PBEsol gives AlSb (space group Immm) a formation energy of 0.0 eV/atom. When AlSb (F-43m) is measured, the formation enthalpy is -50.2 kJ/mol.
rev-vdW-DF2 gives wurtzite CdSe (+2% [0001] uniaxial strain) a lowest optical phonon at the zone centre (negative if imaginary) of 37.54 cm⁻¹.
PBE gives GaTaC2 (space group P6_3mc) an electron effective mass of 0.42 m_e.
PW91 gives a sheet of PTeAsSe2 (+6% uniaxial strain in its plane, at right angles to a shortest lattice vector) (remark: doubtful: the k-points may have missed a band edge, or a crossing of bands) an ionization potential of 4.5 eV.
PET-MAD-S 1.6 (machine-learned potential) predicts that SiGe (space group R3) has a shear modulus (Hill average) of 53.76 GPa, a Young's modulus (Hill average) of 128.4 GPa, an elastic constant C11 of 154.1 GPa, an elastic constant C12 of 35.93 GPa, an elastic constant C13 of 35.78 GPa and an elastic constant C33 of 113.7 GPa.
PBEsol gives MgCu2Te3 (space group P3m1) a formation energy of -0.2 eV/atom.
r2SCAN predicts that Ag3Cu2NiSn2 (space group Pmm2) (biaxial ε_∥ = -0.75%, (001) plane) has a density of states within about 0.2 eV of the Fermi level of 0.331 states/eV per atom, an energy relative to the unstrained cell of 0.808 meV/atom and a mean in-plane stress, positive in tension of -0.989 GPa.
GFN1-xTB (tight binding) gives In3PAs2 (space group I-4m2) a volume of 28 Å³/atom.
MACE-MPA-0 (machine-learned potential) predicts that HfNbN2 (space group P-6m2) has a shear modulus (Hill average) of 165.4 GPa, a Young's modulus (Hill average) of 421.9 GPa, an elastic constant C11 of 538.9 GPa, an elastic constant C12 of 189.5 GPa, an elastic constant C13 of 210.9 GPa and an elastic constant C33 of 514.2 GPa.
PET-OMat-S (machine-learned potential) predicts that AuNiS2 (space group R-3m) has a shear modulus (Hill average) of 26.83 GPa, a Young's modulus (Hill average) of 72.95 GPa, an elastic constant C11 of 100.8 GPa, an elastic constant C12 of 48.63 GPa, an elastic constant C13 of 70.55 GPa and an elastic constant C33 of 302.1 GPa.
LDA (VWN) predicts that NaTl-type LiAl ((111)-plane biaxial strain: +2%, cell clamped out of plane) has a density of states within about 0.2 eV of the Fermi level of 0.182 states/eV per atom and a mean Fermi velocity of 5.615 10⁵ m/s.
r2SCAN gives cubic perovskite BaTiO3 (-1.6% [110] uniaxial strain) an energy relative to the unstrained cell of 3.147 meV/atom and a uniaxial stress, positive in tension of -4.992 GPa.
r2SCAN predicts that Ca3Hf3Cd2C2 (space group P-4m2) (biaxial ε_∥ = +1.5%, (001) plane) (remark: doubtful: the average over energy may be far from the value at the Fermi level itself, and can even change the other way) has a density of states within about 0.2 eV of the Fermi level of 0.747 states/eV per atom.
SevenNet-0+D3(BJ) (machine-learned potential) gives ZrGeSi2O8 (space group I-4) (biaxial ε_∥ = +0.75%, (001) plane) a volume of 9 Å³/atom.
HSE06@PBE gives Ga6PAs5 (space group Cm) (-1.5% biaxial strain in the (001) plane) a calculated band gap of 1.3 eV.
PBEsol+D3 predicts that AlN (space group P6_3/mmc) (remark: without LO-TO splitting) has a highest zone-center phonon of 796 cm-1. Measurements on AlN (F-43m) find a highest zone-centre phonon of 646 cm⁻¹ (film, infrared spectroscopic ellipsometry).